First-principles data

ScIn3O6 (space group R3) was studied in PBEsol, where its shear modulus (Hill average) equals 66.44 GPa, its Young's modulus (Hill average) equals 176.5 GPa, its elastic constant C11 equals 287.3 GPa, its elastic constant C12 equals 152.1 GPa, its elastic constant C13 equals 116.9 GPa and its elastic constant C33 equals 219.1 GPa.
Within PET-OMAD-S (machine-learned potential), Zr2TiPdSi4 (space group Pm, monoclinic) is found to have a shear modulus (Hill average) of 61.31 GPa, a Young's modulus (Hill average) of 159.9 GPa and a Poisson's ratio (Hill average) of 0.304.
Within MACE-MPA-0 (machine-learned potential), BaSrLaRuO6 (space group R3, rhombohedral) is found to have a shear modulus (Hill average) of 40.16 GPa, a Young's modulus (Hill average) of 107.8 GPa, a highest zone-centre vibration of the computed cell of 695.1 cm⁻¹, an energy of mixing from Ba2LaRuO6 and Sr2LaRuO6 in the R-3 structure of 8.411 meV/atom, a Poisson's ratio (Hill average) of 0.343 and a longitudinal speed of sound in a polycrystal of 5.311 km/s.
Within PBEsol, zinc-blende Si0.5Ge0.5 is found to have a shear modulus (Hill average) of 56.22 GPa, a Young's modulus (Hill average) of 137.0 GPa, an energy of mixing from Si and Ge in the Fd-3m structure of 26.44 meV/atom, a Poisson's ratio (Hill average) of 0.219, a longitudinal speed of sound in a polycrystal of 6.334 km/s and a transverse speed of sound in a polycrystal of 3.801 km/s.
Within MACE-MPA-0 (machine-learned potential), ZnCdIn4O8 (space group F-43m, cubic) is found to have a shear modulus (Hill average) of 49.41 GPa, a Young's modulus (Hill average) of 131.6 GPa, a highest zone-centre vibration of the computed cell of 596.1 cm⁻¹, an energy of mixing from ZnIn2O4 and CdIn2O4 in the Fd-3m structure of 7.820 meV/atom, a Poisson's ratio (Hill average) of 0.332 and a longitudinal speed of sound in a polycrystal of 5.476 km/s.
In2Ga2PSb3 (space group R3m, rhombohedral) was studied in SevenNet-l3i5 (machine-learned potential), where its shear modulus (Hill average) equals 15.63 GPa, its Young's modulus (Hill average) equals 41.04 GPa, its elastic constant C11 equals 56.40 GPa, its elastic constant C12 equals 26.80 GPa, its elastic constant C13 equals 24.26 GPa and its elastic constant C33 equals 66.35 GPa.
Within MACE-MPA-0 (machine-learned potential), Mg2HfZrO6 (space group R3) is found to have a shear modulus (Hill average) of 71.49 GPa, a Young's modulus (Hill average) of 183.4 GPa, a highest zone-centre vibration of the computed cell of 633.0 cm⁻¹, an energy of mixing from MgHfO3 and MgZrO3 in the R-3 structure of 0.811 meV/atom, a Poisson's ratio (Hill average) of 0.283 and a longitudinal speed of sound in a polycrystal of 6.399 km/s.
ZrSn3S8 (space group P-3m1) was studied in PET-MAD-S 1.6+D3(BJ) (machine-learned potential), where its shear modulus (Hill average) equals 22.24 GPa, its Young's modulus (Hill average) equals 55.78 GPa, its elastic constant C11 equals 123.4 GPa, its elastic constant C12 equals 38.39 GPa, its elastic constant C13 equals 13.07 GPa and its elastic constant C33 equals 35.40 GPa.
Mg2Zn2TeSe3 (space group R3m, rhombohedral) was studied in MACE-MPA-0 (machine-learned potential), where its shear modulus (Hill average) equals 18.34 GPa, its Young's modulus (Hill average) equals 48.43 GPa, its elastic constant C11 equals 72.18 GPa, its elastic constant C12 equals 31.45 GPa, its elastic constant C13 equals 27.27 GPa and its elastic constant C33 equals 88.90 GPa.
Na2ZnGeO4 (space group C2/m, monoclinic) was studied in SevenNet-l3i5 (machine-learned potential), where its shear modulus (Hill average) equals 56.19 GPa, its Young's modulus (Hill average) equals 143.9 GPa, its Poisson's ratio (Hill average) equals 0.281, its longitudinal speed of sound in a polycrystal equals 6.235 km/s, its transverse speed of sound in a polycrystal equals 3.442 km/s and its elastic Debye temperature equals 515.7 K.
Within GFN1-xTB (tight binding), beta-GaN is found to have a shear modulus (Hill average) of 54.44 GPa, a Young's modulus (Hill average) of 137.7 GPa, an elastic constant C11 of 147.7 GPa, an elastic constant C12 of 72.44 GPa, an elastic constant C44 of 69.76 GPa and a Poisson's ratio (Hill average) of 0.265. Experimentally, it has a C11 of 285 GPa (4.7 K, picosecond acoustics). Experimentally, GaN (F-43m) has a Young's modulus of 293 GPa (film, Berkovich nanoindentation), a C12 of 149 GPa (film, 515 nm, 295 K, surface Brillouin scattering) and a C44 of 157.7 GPa (film, 515 nm, 295 K, surface Brillouin scattering). Experimentally, GaN (P63mc) has a Poisson's ratio of 0.18 (single crystal, 298 K). Experimentally, GaN (hexagonal, P63mc) has a shear modulus of 121 GPa (Voigt average of measured single-crystal stiffnesses).
Within PBEsol, CdZnO2 (space group P-4m2) (remark: doubtful) is found to have a shear modulus (Hill average) of 24.72 GPa, a Young's modulus (Hill average) of 69.52 GPa, an elastic constant C11 of 169.5 GPa, an elastic constant C12 of 78.60 GPa, an elastic constant C13 of 116.7 GPa and an elastic constant C33 of 149.7 GPa.
Ni (space group Fm-3m) was studied in EAM (force field), where its shear modulus (Hill average) equals 86.38 GPa, its Young's modulus (Hill average) equals 223.6 GPa, its elastic constant C11 equals 247.0 GPa, its elastic constant C12 equals 148.4 GPa, its elastic constant C44 equals 125.7 GPa and its Poisson's ratio (Hill average) equals 0.294. As measured, it has a shear modulus of 80 GPa, a Young's modulus of 200 GPa (annealed), a C11 of 250 GPa (rounded values), a C12 of 147 GPa (single crystal, bulk value, ultrasonic), a C44 of 124.7 GPa (cubic, single crystal, 298 K) and a Poisson's ratio of 0.31 (293 K).
Cs5RbCl6 (space group P-3m1, trigonal) was studied in PBEsol, where its shear modulus (Hill average) equals 6.86 GPa, its Young's modulus (Hill average) equals 17.86 GPa, its elastic constant C11 equals 23.56 GPa, its elastic constant C12 equals 8.75 GPa and its elastic constant C13 equals 12.36 GPa.
Within MACE-MPA-0 (machine-learned potential), ordered Ta0.25Nb0.75P (space group C2, monoclinic) is found to have a shear modulus (Hill average) of 116.0 GPa, a Young's modulus (Hill average) of 293.3 GPa, a highest zone-centre vibration of the computed cell of 293.6 cm⁻¹, an energy of mixing from NbP and TaP in the I41md structure of 0.887 meV/atom, a Poisson's ratio (Hill average) of 0.265 and a longitudinal speed of sound in a polycrystal of 6.811 km/s.
Be2CdZnTe2Se2 (space group Cm, monoclinic) was studied in PET-OMat-S (machine-learned potential), where its shear modulus (Hill average) equals 27.52 GPa, its Young's modulus (Hill average) equals 70.11 GPa, its highest zone-centre vibration of the computed cell equals 469.9 cm⁻¹ and its energy of mixing from Be2CdZnTe4 and Be2CdZnSe4 in the Cm structure equals 24.38 meV/atom.